compound, symmetry, system, theory, remark, volume [Å³ per atom], experiment
Cd4La3YPd8, R-3m, -, GGA-PBEsol, -, 21, -
In2AlGaSe6, R3m, -0.75% uniaxial strain along [11-20], r2SCAN+D3(BJ), -, 25, -
lanthanum cobaltate, Imma, -, GGA-PBEsol, doubtful, 11, LaCoO3 (Pm-3m): volume 11.15 Å³/atom (diffraction)
BFeY, P4/nmm, -, r2SCAN+rVV10, doubtful: it relaxed to a cell whose proportions differ from the given one's by over 8%, 16, -
Cr2NbW, Fm-3m, -, optB86b-vdW, -, 14, -
NbW2S5Te, Cm, -1.5% biaxial strain in the (010) plane, GFN1-xTB (tight binding), -, 17, -
AgAuO2Sn, C2/c, -, r²SCAN, -, 17, -
Na2IrF6, P-31m, at 10 GPa, HISS, -, 12, -
Co2NiPt, Pmma, under 8 GPa, MACE-MPA-0 (machine-learned potential), -, 12, -
C2N2TiV3, P-6m2, -, GGA-PBEsol, -, 9, -
HfP2Sb2Zr3, P3m1, -1.5% equibiaxial strain in (10-10), r²SCAN, -, 21, -
antiperovskite tetracobalt nitride, -, +2.25% equibiaxial strain in (001), GGA-PBEsol, -, 10, -
A15 Mo3Pt, Pm-3n, -, GGA-PBEsol, -, 15, volume 15.50 Å³/atom (diffraction)
LiAsO2, P21/m, -, r2SCAN+D3(BJ), -, 13, -
stannite Cu2CdSnSe4, I-42m, -3% uniaxial strain along [100], LDA, -, 23, unstrained Cu2CdSnSe4 (I-42m): volume 24.26 Å³/atom (diffraction)
CoNi, R-3m, at 9 GPa, r²SCAN, -, 10, -